half-Heusler YbPtSb, neutral antisite ytterbium on the platinum sublattice, 24-atom cell
functional: OFR2
density of states N(E) averaged over approximately E<sub>F</sub> ± 0.4 eV: 0.575 states/eV per atom

Ni2InSn [Pmm2], neutral Sn-on-In antisite (next to 1 In, 6 Ni and 2 Sn), 24-atom cell, from the pure elements
functional: PBEsol
formation enthalpy: -0.11 eV

scheelite-type CaMoO<sub>4</sub>(101) surface [I4<sub>1</sub>/a, No. 88], 14.2 Å film
functional: PBEsol
surface energy: 0.59 J/m2

Ag<sub>3</sub>Al<sub>5</sub>(010) surface [Cm, No. 8], 5.8 Å film
functional: PBEsol
work function: 4.29 eV

MgAl<sub>2</sub>GeO<sub>6</sub>(010) surface [C2/c, No. 15], 10.2 Å film
functional: PBEsol
calculated smallest direct gap: 2.172 eV

TiTa<sub>2</sub>Mo [Immm, No. 71]
functional: LDA
remark: doubtful: it includes the strain energy of another functional's geometry
heat of formation: -0.05 eV/atom

Hf2Ti4In3 [C2/m], (100) surface, 20.7 Å film
functional: r²SCAN
density of states N(E) averaged over approximately E<sub>F</sub> ± 0.2 eV: 0.843 states/eV per atom

HfZrSn [P31m, No. 157], titanium dopant on a hafnium site, 1 in 9
functional: PBEsol
substitutional energy: -0.05 eV

CdSnPAs [P1, No. 1], selenium dopant on a phosphorus site, 1 in 10
functional: MS1
remark: doubtful: it includes the strain energy of another functional's geometry
substitutional energy: -0.03 eV

In<sub>3</sub>GaAs<sub>2</sub>Sb<sub>2</sub> [Pmm2, No. 25], lead dopant on an indium site (site 2 of 2), 1 in 12
functional: r2SCAN+SOC
calculated highest occupied to lowest unoccupied eigenvalue gap: 0.000 eV

FePd<sub>2</sub>Cu [P4/mmm, No. 123], neutral palladium-site vacancy, 32-atom cell
functional: PBEsol
density of states N(E) averaged over approximately E<sub>F</sub> ± 0.4 eV: 0.741 states/eV per atom
spin polarisation near the Fermi level: -45.74 %
total spin moment m<sub>s</sub> of the cell: 27.84 Bohr magnetons
maximum atom-resolved spin moment: 3.049 Bohr magnetons

AlBGa<sub>3</sub>InP<sub>6</sub> [Cm, no. 8]
functional: PBEsol
volume per atom: 19.4 Å3/atom

ordered Mg<sub>2.5</sub>Zn<sub>0.5</sub>Ag [Pbam, No. 55], lithium dopant on a zinc site, 1 in 4
functional: r²SCAN
a-axis length: 5.857 Å
cell length b: 11.21 Å
unit cell dimension c: 4.609 Å
avg. dopant–NN distance (8 neighbors): 2.865 Å
change in average atomic volume: 0.367 %

LiCu3TiTe4 [P-43m], neutral Te vacancy, 36-atom cell
functional: r²SCAN
calculated largest spacing between adjacent energy levels near the Fermi level: 0.861 eV
calculated highest occupied to lowest unoccupied eigenvalue gap: 0.861 eV
measured: undoped LiCu3TiTe4 (P-43m): band gap 1.34 eV (powder, diffuse reflectance)

Ba<sub>3</sub>Ge<sub>4</sub> [Cmmm, No. 65], neutral interstitial germanium, 28-atom cell, Ba-rich
functional: LDA
remark: doubtful: it includes the strain energy of another functional's geometry
formation enthalpy: 1.74 eV

Be<sub>2</sub>Zn<sub>4</sub>SSe<sub>5</sub> [P3m1, No. 156], neutral antisite sulfur on the selenium sublattice (site 4 of 5), 48-atom cell
functional: RS-DDH
calculated largest spacing between adjacent energy levels near the Fermi level: 2.983 eV
calculated highest occupied to lowest unoccupied eigenvalue gap: 2.983 eV